With r2SCAN meta-GGA, we obtain for GaBr2I in P63/mmc an atomic volume of 40.9 Å^3/atom. Calculations on CuLi4NBrCl in Imm2 (-0.5% biaxial strain in the (010) plane) with r2SCAN meta-GGA yield an atomic volume of 16.3 Å^3/atom. Calculations on ordered GaP0.5Sb0.5 in R3m (-1.2% uniaxial strain along [0001]) with r2SCAN meta-GGA yield an atomic volume of 24.2 Å^3/atom. Calculations on CuIn in P63/mmc (at 5 GPa) with HSE06 hybrid DFT yield an atomic volume of 18.1 Å^3/atom. With rVV10, we obtain for Hf3SnSe5Te3 in P3m1 an atomic volume of 28.3 Å^3/atom. With DFT (PBEsol), we obtain for SrRh2GeP in I4mm an atomic volume of 17.6 Å^3/atom. Calculations on SrGeS2 in R-3m with r2SCAN meta-GGA yield an atomic volume of 23.9 Å^3/atom. Calculations on BiHfZn in P4/nmm with PET-OMat-S (machine-learned potential) yield an atomic volume of 22.7 Å^3/atom. With DFT (PBEsol), we obtain for BaSr2Ca2O5 in C2/m an atomic volume of 16.2 Å^3/atom. With vdW-DF2, we obtain for Pb2SrBaBr8 in P-1 an atomic volume of 40.2 Å^3/atom. With HSE06 hybrid DFT, we obtain for HgTl2SiSe4 in I-42m (at 0.5 GPa) an atomic volume of 27.5 Å^3/atom. Calculations on LuLaSe2F2 in Amm2 with r2SCAN+D3(BJ)-ATM yield an atomic volume of 23.4 Å^3/atom. With DFT-LDA, we obtain for Cd2SnCs2Te4 in C2/m an atomic volume of 35.3 Å^3/atom. Calculations on PbCl4 in I-42m (at 3 GPa) with sX-LDA yield an atomic volume of 24.4 Å^3/atom. As measured, PbCl4 (C2/c) at ambient pressure has a volume of 30.40 Å³/atom (150 K, diffraction). With PET-OMat-S (machine-learned potential), we obtain for Ga5PAsSb3 in R3m (+1.5% uniaxial strain along [11-20]) an atomic volume of 27.1 Å^3/atom. With r2SCAN meta-GGA, we obtain for WMoPtAl in F-43m an atomic volume of 15.2 Å^3/atom.